Q: What does r2SCAN+rVV10 give for Ni₃AuSe (Pm-3m, no. 221)?
A: The density of states within about 0.2 eV of the Fermi energy is 0.580 states/eV per atom.

Q: What does r2SCAN give for AuIn₂ (Pnma, no. 62) ((010) biaxial strain, ε∥ = +2%, ε⊥ = 0)?
A: The avg. NN distance rNN is 2.870 angstrom, the shortest bond length from In to its first coordination sphere is 2.794 angstrom and the maximum first-shell bond length around indium is 3.673 angstrom.

Q: What does r2SCAN give for RhAg₃Cu₄ (I4/mmm, no. 139)?
A: The bulk modulus is 142 GPa.

Task: estimate the optB86b-vdW result for Y₃Au₄As₄ (Immm, no. 71).
Answer: density of states within about 0.4 eV of the Fermi energy 0.416 states/eV per atom

Task: estimate the PBEsol result for MnP-type WP.
Answer: density of states within about 0.2 eV of the Fermi energy 0.402 states/eV per atom, Voigt–Reuss–Hill shear modulus 132.2 GPa, E_VRH 335.9 GPa, ν (Hill average) 0.270, longitudinal sound velocity vl (polycrystalline) 5.796 km/s and transverse acoustic velocity vT in polycrystalline form 3.253 km/s

Measurements on Cu2ZnSnS4 (I-4) find a volume of 20.02 Å³/atom (293 K, diffraction).
Task: estimate the MACE-MPA-0 (machine-learned potential) result for kesterite Cu₂ZnSnS₄.
Answer: atomic volume 20.4 Å³ per atom

Task: estimate the PBEsol+DMFT result for FeCo₄Ni₄ (I4/mmm, no. 139).
Answer: calculated band-gap energy 0.00 eV

Task: estimate the PBEsol result for UFe₄Al (F-43m, no. 216) (remark: doubtful).
Answer: ρ_calc 10.32 g/cm^3, avg. NN distance rNN 2.522 angstrom, unit cell dimension a 6.799 angstrom and mean Fe-site bond distance (CN = 6) 2.404 angstrom

Task: estimate the r2SCAN+D3(BJ) result for TiP₂O₆F₂ (P-3, no. 147).
Answer: formation energy per atom -2.85 eV atom⁻¹

Task: estimate the LDA result for Li4SnSiS6 (P1).
Answer: calculated lowest direct band-gap energy E_dir 2.353 eV

Q: What does PBEsol give for Zr₂FeZn₃ (P6₃/mmc, no. 194)?
A: The formation energy per atom is -0.25 eV atom⁻¹.

Q: What does LC-ωPBE give for CsTaAs₂O₈ (C2/m, no. 12) (+0.5% (010) biaxial strain)?
A: The calculated lowest direct band-gap energy E_dir is 10.84 eV.

Q: What does HSE06 give for Cu2InGaS4 (I-42m) (at 3 GPa)?
A: The CBM effective mass is 0.18 mₑ.

Measurements on Ag3AsS4 (Pmn21) find a volume of 22.33 Å³/atom (diffraction).
Q: What does PET-MAD-S 1.6 (machine-learned potential) give for Ag₃AsS₄ (Pmn2₁, no. 31)?
A: The atomic volume is 22.3 Å³ per atom.

Task: estimate the LDA result for Si₂BiO₃ (Cmcm, no. 63).
Answer: calculated band-gap energy 0.00 eV

Task: estimate the PBEsol result for Rb₄Mg₂SnSi (Amm2, no. 38) (remark: doubtful: the gap is so narrow that the bands may be crossed or inverted).
Answer: calculated band-gap energy 0.13 eV

Task: estimate the HSE06 result for CaO₂ (I4/mmm, no. 139) (at a pressure of 8 GPa).
Answer: atomic volume 11.2 Å³ per atom

Q: What does MACE-MPA-0 (machine-learned potential) give for Pt₂Pd₃ (I4/mmm, no. 139)?
A: The bulk modulus is 192 GPa.

Task: estimate the PBEsol result for Sr₂Co₃O₃S₂ (Pbam, no. 55) (remark: not the ground state).
Answer: atomic volume 13.5 Å³ per atom

Task: estimate the GW (G0W0 from r2SCAN) result for Ga₆AsP₅ (C222, no. 21).
Answer: calculated lowest direct band-gap energy E_dir 2.175 eV

Task: estimate the PET-MAD-S 1.6 (machine-learned potential) result for Al₅PSb₄ (I-4, no. 82).
Answer: lowest zone-center optical phonon frequency (negative if imaginary) 82.61 1/cm

Task: estimate the HSE06 result for MnGeO₂ (Cmc2₁, no. 36) (-1% (010) biaxial strain).
Answer: calculated lowest direct band-gap energy E_dir 2.984 eV and largest local magnetic moment (spin contribution) 4.467 μ_B

Q: What does HSE06 give for WTiSi₂C₄ (P3m1, no. 156) (P3m1 ordering, 30% unlike pairs) (remark: doubtful: the average over energy may be far from the value at the Fermi level itself, and can even change the other way)?
A: The density of states within about 0.4 eV of the Fermi energy is 0.232 states/eV per atom.

Q: What does PET-OMat-S (machine-learned potential) give for In₅AlNAs₅ (Cm, no. 8)?
A: The Voigt–Reuss–Hill shear modulus is 26.71 GPa, the E_VRH is 68.89 GPa, the ν (Hill average) is 0.290, the empirically predicted hardness HV is 4.033 GPa, the longitudinal sound velocity vl (polycrystalline) is 4.124 km/s and the transverse acoustic velocity vT in polycrystalline form is 2.244 km/s.